PET-OMat-S (machine-learned potential) predicts that orthorhombic B2 Fe1 Ni1 (space group Pmc21, orthorhombic) has a cell volume per atom of 7.9 Å^3/atom. DFT-PBEsol gives the (110) facet of cubic Pd1 Si1 Ti1 (space group F-43m, cubic) (thickness t = 6.2 Å) an average nearest-neighbor distance ⟨dNN⟩ of 2.449 Å, a film thickness measured between the outermost atomic centers of 4.119 Å and a shortest interatomic distance d_min of 2.420 Å. DFT (r2SCAN) gives the (100) surface of D023-ZrGa3 (space group I4/mmm) (10.0 Å film) (remark: doubtful: it includes the strain energy of another functional's geometry) a surface energy per unit area of 1.41 J m⁻². vdW-DF-C09 gives the neutral Se vacancy in a sheet of Ga1 In1 S1 Se1 (36-atom supercell) (remark: doubtful) an E_vac − E_VBM of 5.41 eV. DFT-PBE predicts that the (001) facet of tetragonal Ge2 W1 (space group I4/mmm, tetragonal) (thickness t = 4.1 Å) has a surface energy per unit area of 1.38 J m⁻². DFT-PBEsol gives orthorhombic As1 Nb1 P1 Ta1 (space group Imm2, orthorhombic) a lattice parameter a of 3.346 Å, a unit-cell parameter b of 3.405 Å, a c of 11.44 Å, a mass density of 9.675 g cm⁻³, an average nearest-neighbor distance ⟨dNN⟩ of 2.538 Å and a shortest interatomic distance d_min of 2.511 Å. Experiment gives Ag3 Li1 O2 (Ibam) a = 5.974, b = 9.945, c = 5.694 Å (diffraction, on the paper's own axes). DFT-PBEsol gives orthorhombic Ag3 Li1 O2 (space group Ibam, orthorhombic) a lattice parameter a of 5.920 Å, a unit-cell parameter b of 9.801 Å and a c of 5.638 Å. PET-MAD-S 1.6 (machine-learned potential) gives a neutral Ti-on-Nb antisite defect in triclinic C1 N1 Nb1 Ti1 (space group P-1, triclinic) (32-atom cell, chemical potentials of the pure elements) a defect formation enthalpy ΔHf of -1.22 eV. PET-OMat-S (machine-learned potential) gives the (100) facet of tetragonal Mn1 P1 V1 (space group P4/nmm, tetragonal) (thickness t = 6.9 Å) a surface energy per unit area of 2.10 J m⁻². PBE+D3(BJ) gives As replacing S (site 4 of 4) in hexagonal Mo3 S8 Ta1 (space group P-6m2, hexagonal) (substituted fraction x = 1/24) a lattice parameter a of 3.196 Å, a c of 23.88 Å, an average of the 3 shortest interatomic distances from the doping site of 2.542 Å and a ΔV_atom/V_atom of -0.108 %. MACE-MPA-0 (machine-learned potential) predicts that a neutral B interstitial in Hf3ZrCN3 (space group Pmm2) (32-atom cell, from the pure elements) has a defect formation enthalpy ΔHf of 3.75 eV. DFT (r2SCAN) predicts that the (100) facet of monoclinic O3 Sn2 Zn1 (space group C2/m, monoclinic) (thickness t = 13.3 Å) has a calculated direct band gap of 2.030 eV. DFT (LDA) predicts that rhombohedral Al1 Ga1 O6 Y2 (space group R3, rhombohedral) has an effective mass of electrons of 0.59 m0. DFT (LDA) gives the (11-20) facet of trigonal ordered In0.5Al0.5N (space group P3m1, trigonal) (thickness t = 4.9 Å) a surface energy per unit area of 1.85 J m⁻². AM05 predicts that the (001) facet of monoclinic Al4 Ni3 (space group C2/m, monoclinic) (thickness t = 13.5 Å) has a calculated bandgap energy of 0.00 eV. r2SCAN+rVV10 predicts that Sb substituting for Ta in MoTaSe2S2 (space group P-6m2) (25% Sb) (remark: doubtful: the average over energy may be far from the value at the Fermi level itself, and can even change the other way) has a D(E) averaged from about 0.4 eV below to about 0.4 eV above EF of 0.261 states/eV per atom. DFT-PBEsol gives the (110) facet of beta-ThCl4 (thickness t = 14.9 Å) a surface energy per unit area of 0.29 J m⁻². PET-OMat-S (machine-learned potential) predicts that Cd replacing Al in D0c Pt3Al (substituted fraction x = 1/8) has a substitution energy E_sub of 2.23 eV. DFT-PBEsol gives Sb replacing Te in rhombohedral Ge1 Se1 Sn1 Te1 (space group R3m, rhombohedral) (substituted fraction x = 1/7) a calculated widest band gap in the vicinity of the Fermi level of 0.259 eV and a calculated occupied-unoccupied gap of 0.000 eV. DFT (r2SCAN) predicts that the (010) surface of Ge2SeTe (space group Cm) (12.1 Å film) has an average nearest-neighbor distance ⟨dNN⟩ of 2.589 Å, a film thickness measured between the outermost atomic centers of 10.36 Å and a shortest interatomic distance d_min of 2.458 Å. DFT-PBEsol gives the (010) facet of monoclinic ordered SnS0.5Te0.5 (space group Cm, monoclinic) (thickness t = 8.5 Å) an average nearest-neighbor distance ⟨dNN⟩ of 2.723 Å, a film thickness measured between the outermost atomic centers of 6.524 Å and a shortest interatomic distance d_min of 2.634 Å. DFT (r2SCAN) predicts that a (0001)-oriented film of Co3 Ta1 (≈10-Å-thick layer) has a work function of 4.87 eV. DFT (LDA) gives the (110) facet of cubic In1 Na1 (space group Pm-3m, cubic) (thickness t = 16.1 Å) (remark: doubtful: it includes the strain energy of another functional's geometry) a surface energy per unit area of 0.39 J m⁻². HSE06@PBE gives the (0001) facet of rhombohedral Bi2 O3 (space group R-3c, rhombohedral) (thickness t = 4.6 Å) a CBM depth below vacuum of 2.40 eV.